[r2SCAN meta-GGA] ScPtCoCu in Pmmm: near-Fermi-level density of states (DOS, window half-width ≈ 0.2 eV) = 0.489 states/eV per atom, Fermi velocity averaged over the Fermi surface = 3.741 10⁵ m/s, degree of spin polarisation around EF = -64.28 %, largest local spin magnetic moment μ_spin = 1.438 μ_B
[HSE06 hybrid DFT] WNi7 intermetallic in Fm-3m, cubic: near-Fermi-level density of states (DOS, window half-width ≈ 0.2 eV) = 0.524 states/eV per atom, degree of spin polarisation around EF = -24.48 %
[r2SCAN meta-GGA] Sc5Co4Ge in P4/mmm, on the lattice of Sc5Co4Sn (remark: doubtful: it relaxed to a cell whose proportions differ from the given one's by over 8%): near-Fermi-level density of states (DOS, window half-width ≈ 0.2 eV) = 0.705 states/eV per atom
[HSE06 hybrid DFT] Ba3Ag3AuIn2 in Cm, +1% biaxial strain in the (100) plane: near-Fermi-level density of states (DOS, window half-width ≈ 0.2 eV) = 0.504 states/eV per atom
[DFT-LDA] aluminum arsenide in Cmcm, orthorhombic: near-Fermi-level density of states (DOS, window half-width ≈ 0.2 eV) = 0.421 states/eV per atom
[WC] IrNi4CuAl4 intermetallic in Cm, monoclinic, +3% equibiaxial strain in (100): near-Fermi-level density of states (DOS, window half-width ≈ 0.2 eV) = 0.530 states/eV per atom
[HSE06 hybrid DFT] CrI3 in Pm-3m: near-Fermi-level density of states (DOS, window half-width ≈ 0.2 eV) = 0.490 states/eV per atom, degree of spin polarisation around EF = 99.39 %, largest local spin magnetic moment μ_spin = 4.331 μ_B; vs observed: CrI3 (R-3): ordered moment = 3 μB (for Cr, 4 K, neutron powder diffraction)
[mBEEF] Hf4Ru3Zn intermetallic in P4/mmm, tetragonal, at the lattice parameters of Hf4Fe3Zn: near-Fermi-level density of states (DOS, window half-width ≈ 0.2 eV) = 0.222 states/eV per atom
[HSE06 hybrid DFT] Ge2Te3 in P-31m, +1.5% uniaxial strain along [0001], other dimensions held: near-Fermi-level density of states (DOS, window half-width ≈ 0.2 eV) = 0.308 states/eV per atom
[r2SCAN meta-GGA] TaGeSe2 in P63/mmc: near-Fermi-level density of states (DOS, window half-width ≈ 0.2 eV) = 0.420 states/eV per atom, Voigt–Reuss–Hill shear modulus = 33.38 GPa, Young's modulus (Voigt–Reuss–Hill average) = 86.32 GPa, elastic stiffness c11 = 141.7 GPa, elastic stiffness c12 = 41.38 GPa, elastic stiffness c13 = 20.40 GPa
[HSE06 hybrid DFT] PdCuSn6 intermetallic in P-1, triclinic: near-Fermi-level density of states (DOS, window half-width ≈ 0.2 eV) = 0.341 states/eV per atom
[HSE06 hybrid DFT] Ta3Ru3Ga2 in R3m: near-Fermi-level density of states (DOS, window half-width ≈ 0.2 eV) = 0.407 states/eV per atom